Formula, Symmetry, Case, Functional, Result, measured
Heusler LuNi₂Sn, -, -, LDA, ΔHf -0.6 eV per atom, -
Li8SeO3, Pm-3m, -, PBE+D3(BJ), reciprocal of the direction-averaged inverse hole effective mass 0.918 m_0, -
LaOCl, P4/nmm, -, HSE06@PBE, computed band-gap energy 6.2 eV, -
zinc-blende AlP, F-43m, -1% uniaxial strain along [111], LDA, "computed direct gap Eg,dir 3.015 eV", unstrained AlP (F-43m): smallest direct gap 3.62 eV (experimental value from Madelung's handbook)